Simulation summary

## orthorhombic InGa3Sb2As2 (Amm2, orthorhombic)
AM05 results
average volume per atom: 27.7 Å3/atom

## Ga4Al2PSb5 (P3m1)
PET-OMat-S (machine-learned potential) results
single-crystal elastic constant C44: 24.44 GPa
Voigt-Reuss-Hill Poisson ratio ν_VRH: 0.253
theoretical Vickers hardness (Hv, empirical model): 4.357 GPa
longitudinal acoustic velocity (polycrystalline average): 4.292 km/s
isotropic aggregate VS: 2.467 km/s
Debye temperature from elastic constants: 267.4 K

## Sr2SeTe (R3m)
LDA results
average volume per atom: 31.9 Å3/atom

## orthorhombic intermetallic ScRhPtAu (Pmmm, orthorhombic)
r2SCAN+SOC results
density of states N(E) averaged over approximately EF ± 0.2 eV: 0.746 states/eV per atom
mean Fermi velocity ⟨vF⟩: 3.333 10⁵ m/s

## monoclinic CaFeOS (P21, monoclinic)
HISS results
net magnetization: 0.00 μB/atom

## monoclinic intermetallic HfZrMg10 (C2/m, monoclinic)
optB86b-vdW results
density of states N(E) averaged over approximately EF ± 0.4 eV: 0.658 states/eV per atom
E_mix (ref. HfMg5 and ZrMg5, both Cmmm): 0.303 meV/atom

## orthorhombic barium strontium lead oxide BaSrPb2O6 (Imm2, orthorhombic)
HISS results
average volume per atom: 14.7 Å3/atom

## rhombohedral sodium rhodium oxide NaRhO2 (R3m, rhombohedral)
r2SCAN results
calculated lowest direct band-gap energy E_dir: 1.710 eV
measured: NaRhO2 (R-3m): band gap 1.8 eV (298 K, UV-vis diffuse reflectance)

## Mo6GaSi (Pm-3)
PET-MAD-S 1.6 (machine-learned potential) results
shear modulus (VRH average): 122.3 GPa
aggregate Young's modulus Y (VRH): 304.1 GPa
single-crystal elastic constant C11: 412.6 GPa
single-crystal elastic constant C12: 89.92 GPa
single-crystal elastic constant C44: 101.5 GPa
Voigt-Reuss-Hill Poisson ratio ν_VRH: 0.243

## tetragonal intermetallic Y6Pd2LiAg3 (I4mm, tetragonal)
HSE06 results
calculated band-gap energy: 0.00 eV

## rhombohedral scandium indium yttrium nitride Sc2In2YN5 (R3m, rhombohedral)
vdW-DF-cx results
average volume per atom: 12.5 Å3/atom

## wurtzite ZnS (P63mc)
M06-2X results
calculated band-gap energy: 6.14 eV
measured: band gap 3.91 eV (2H, 2 K, gap at Gamma)